We ran PET-OMat-S (machine-learned potential) on Zr5CN4 (#87) and found that its volume is 12.3 Å³ per atom.

We ran MACE-MPA-0 (machine-learned potential) on K2CuSbCl6 (#225) and found that its volume is 28.1 Å³ per atom.

We ran PBE+D3 on CdHgTe2 (#115) (under an applied pressure of 4 GPa) and found that its volume is 32.0 Å³ per atom.

When GeSi3 (P21/m) (at 4.5 GPa) is calculated with PBE, the volume is 20.1 Å³ per atom.

When Hf4ZrS2Se8 (P-3m1) is calculated with PBE+D3(BJ), the volume is 23.7 Å³ per atom.

When Y2Sc3N5 (#12) (-1.5% equibiaxial strain in (001)) is calculated with PBE, the volume is 12.5 Å³ per atom.

We ran PET-MAD-S 1.6 (machine-learned potential) on In2S2Se (Cc) (-1.5% biaxial strain in the (001) plane) and found that its volume is 23.0 Å³ per atom.

When PtNiGe2 (#14) (uniaxially strained by -1.2% along [001]) is calculated with PBEsol, the volume is 14.6 Å³ per atom.

When Ti2WCu3 (#156) (under an applied pressure of 15 GPa) is calculated with SevenNet-0 (machine-learned potential), the volume is 13.2 Å³ per atom.

We ran PET-OMat-S (machine-learned potential) on cubic CsPbBr3 (+2% equibiaxial strain in (111)) and found that its volume is 43.9 Å³ per atom. In experiments on unstrained CsPbBr3 (Pm-3m), the volume is 40.45 Å³/atom (diffraction).

When spinel CdIn2O4 (Fd-3m) is calculated with PBE, the volume is 14.5 Å³ per atom. In experiments on CdIn2O4 (Fd-3m), the volume is 13.75 Å³/atom (diffraction).

We ran r²SCAN on BaSrHf2O6 (#123) (+1.5% equibiaxial strain in (001)) and found that its volume is 14.5 Å³ per atom.

We ran PBEsol on B7N6P (I-4m2) (+1.5% biaxial strain in the (001) plane) and found that its volume is 6.7 Å³ per atom.

We ran r²SCAN+rVV10 on CsLiAu2Cl6 (I-4m2) (at 1.5 GPa) and found that its volume is 26.4 Å³ per atom.

When Ru4Ge3Sn (#146) (+2.4% equibiaxial strain in (0001)) is calculated with PBE, the volume is 15.9 Å³ per atom.

We ran LDA on CaBaZr2O6 (Amm2) and found that its volume is 13.8 Å³ per atom.

We ran MACE-MPA-0+D3(BJ) (machine-learned potential) on InGaSeTe (P-3m1) (-1% biaxial strain in the (0001) plane) and found that its volume is 29.2 Å³ per atom.

When Cs (P63/mmc) is calculated with PET-OMat-S (machine-learned potential), the volume is 116.3 Å³ per atom. Measurements on Cs (Im-3m) find a volume of 111.66 Å³/atom (78 K, diffraction).

We ran PET-OMat-S (machine-learned potential) on BaY2MnO5 (Immm) and found that its volume is 14.7 Å³ per atom.

We ran rev-vdW-DF2 on CoNiI4 (#12) (+2% equibiaxial strain in (100)) and found that its volume is 28.5 Å³ per atom.

When In3GaTe2Se2 (#22) (+1% equibiaxial strain in (100)) is calculated with PBE, the volume is 30.6 Å³ per atom.

We ran PBE on ZrTaSi2 (#25) (under an applied pressure of 2.5 GPa) and found that its volume is 16.6 Å³ per atom.

We ran PET-OMat-S+D3(BJ) (machine-learned potential) on Ga2PAs (#156) (P3m1 site ordering, fraction of unlike pairs = 17%) and found that its volume is 21.5 Å³ per atom.

When Ga4AlP5 (#160) is calculated with r²SCAN, the volume is 20.3 Å³ per atom.